Computed values

chalcopyrite AgGaS2 (+3% equibiaxial strain in (110), other strain components zero) was studied in HSE06, where its frequency of the lowest Γ-point optical mode (negative values denote imaginary frequencies) equals 40.62 cm⁻¹.
Within revPBE0, Cu2GeCl6 [R-3, rhombohedral] is found to have a theoretical min. direct gap of 2.843 eV.
ordered Sn0.8Ge0.2Te [I4, tetragonal] (shear strain of +1.12% between the [100] and [001] directions) was studied in HSE06, where its theoretical min. direct gap equals 0.423 eV, its strain energy equals -1.445 meV/atom and its shear stress σs equals -0.229 GPa.
Within r2SCAN, NbPt2 [Immm, orthorhombic] (+3% uniaxial deformation along [010]) is found to have a longest Nb bond length in the first coordination shell of 2.838 Å and a strain averaged over the two transverse directions of -1.090 %.
Ba4SbICl4 [Cm, monoclinic] was studied in r2SCAN, where its theoretical min. direct gap equals 1.899 eV.
Within HSE12, Ca2ScC3 [Immm, orthorhombic] (with the lattice vectors of Ca2ScO3) is found to have a D(E) averaged from about 0.2 eV below to about 0.2 eV above EF of 0.324 states/eV per atom.
Within GFN1-xTB (tight binding), In2Al3As3P2 [R3m] is found to have an atomic volume of 23 Å3/atom.
Within PBEsol, Pt2B [P63/mmc, hexagonal] (shear strain of +3.38% between the [0001] and [11-20] directions) (remark: without LO-TO splitting) is found to have a highest optical phonon frequency at Γ of 550 cm⁻¹.
Within MACE-MPA-0+D3(BJ) (machine-learned potential), Na2S [P42/mnm] is found to have an atomic volume of 26 Å3/atom. In experiments on Na2S (Fm-3m), the volume is 23.39 Å³/atom (diffraction).
CsIrS2 [P-3m1] was studied in HSE06, where its me* equals 0.59 mₑ.
Cs2Al2P2S [C2/m, monoclinic] (+2% equibiaxial strain in (001)) was studied in r2SCAN, where its frequency of the lowest Γ-point optical mode (negative values denote imaginary frequencies) equals 51.22 cm⁻¹.
AuPd2Sn [I-4m2, tetragonal] was studied in mBEEF (remark: doubtful: it includes the strain energy of another functional's geometry), where its enthalpy of formation equals -0.4 eV per atom.